First-principles data

Q: What does r2SCAN+SOC give for CdSnS2 (space group P63mc)?
A: The computed band gap is 1.2 eV.

When bulk Sn (Fd-3m) is measured, the band gap is 0 eV (at an unstated temperature).
Q: What does HSE06 give for the (001) surface of bct Sn (space group I4/mmm) (11.8 Å film)?
A: The computed band gap is 0.0 eV.

Q: What does HSE06 give for a (11-20) slab of AlZnAsS (space group No. 160) (9.8 Å thick film)?
A: The computed band gap is 2.3 eV.

Task: estimate the MS-B86bl result for a (10-10) slab of Al2Zr6P (space group No. 189) (6.5 Å thick film).
Answer: computed band gap 0.0 eV

Q: What does BEEF-vdW give for a (001) slab of dihafnium nitride (space group No. 58) (4.8 Å thick film)?
A: The computed band gap is 0.0 eV.

Task: estimate the HSE06 result for a (010) slab of HgCd3SeTe3 (space group No. 8) (9.1 Å thick film).
Answer: computed band gap 1.8 eV

Task: estimate the LDA result for Y2GeCl2 (space group P-3m1).
Answer: computed band gap 0.0 eV

Task: estimate the PBEsol+DMFT result for WNb3C4 (space group No. 42).
Answer: computed band gap 0.0 eV

Task: estimate the v2-sregTM result for a (110) slab of Au2La3Si4 (space group No. 12) (7.9 Å thick film).
Answer: computed band gap 0.0 eV

Q: What does DSH give for ThCs2Br6 (space group No. 225)?
A: The computed band gap is 7.1 eV.

Task: estimate the HSE06 result for a (100) slab of Pd6LaTe2 (space group No. 107) (6.2 Å thick film).
Answer: computed band gap 0.0 eV

Task: estimate the rev-vdW-DF2 result for Al3Rh2Nb (space group No. 123).
Answer: computed band gap 0.0 eV

Task: estimate the PBEsol result for a (11-20) film of NiAuIn2 (about 8 Å thick, with Al for the outermost In).
Answer: computed band gap 0.0 eV

Task: estimate the rMS-RPBEl result for the (110) surface of TaNbWMo (space group F-43m) (4.5 Å film).
Answer: computed band gap 0.0 eV

Q: What does HSE06 give for a (11-20) slab of Al3InAs2Sb2 (space group No. 160) (4.3 Å thick film)?
A: The computed band gap is 2.2 eV.

Task: estimate the HSE06 result for ZrHg3Se2Br6 (space group No. 14).
Answer: computed band gap 3.1 eV

Q: What does HISS give for IrSc2Lu4O12 (space group No. 1)?
A: The computed band gap is 2.8 eV.

Q: What does HSE06 give for a (001) film of Ta5Mo2 (about 14 Å thick ({310} on the underlying cubic axes), with Hf for the outermost Ta)?
A: The computed band gap is 0.0 eV.

Q: What does HSE06 give for a thin (11-20)-oriented layer of radium oxide (slab thickness of about 12 Å)?
A: The computed band gap is 1.8 eV.

Q: What does PBEsol+DMFT give for Al8Pd4FeMn (space group No. 10)?
A: The computed band gap is 0.0 eV.

Task: estimate the HSE06 result for a thin (100)-oriented layer of GaAg2SrS4 (slab thickness of about 10 Å, surface indexed in the ordered cell).
Answer: computed band gap 0.0 eV

Q: What does PBEsol give for SrSiV2O8 (space group No. 147)?
A: The computed band gap is 3.0 eV.

Q: What does HSE06 give for a (0001) slab of RbFr2Sb (space group No. 194) (12.0 Å thick film)?
A: The computed band gap is 0.5 eV.

Task: estimate the PBEsol result for PtPd4Ag3Au (space group Imm2).
Answer: computed band gap 0.0 eV

Task: estimate the r²SCAN result for AuNiMn6Ta4 (space group No. 164).
Answer: computed band gap 0.0 eV

Q: What does HSE06 give for In3AlScYTe6 (space group No. 5)?
A: The computed band gap is 0.0 eV.

Q: What does HSE06 give for a (11-20) slab of Sc2AsTe (space group No. 194) (3.9 Å thick film)?
A: The computed band gap is 0.0 eV.

Q: What does HSE06 give for Ti2TaBa3O9 (space group No. 164)?
A: The computed band gap is 0.0 eV.

Task: estimate the MVS result for CrAlSe3 (space group Cmc21).
Answer: computed band gap 0.6 eV

Q: What does HISS+SOC give for a (10-10) film of Pd2AuCuSn4 (about 11 Å thick, with In for the outermost Sn)?
A: The computed band gap is 0.0 eV.

Q: What does r²SCAN give for HgAg2GeSe2Te2 (space group No. 5)?
A: The computed band gap is 0.2 eV.

Q: What does v2-sregTM give for a (100) slab of Sc5Sb4S (space group No. 139) (8.1 Å thick film)?
A: The computed band gap is 0.0 eV.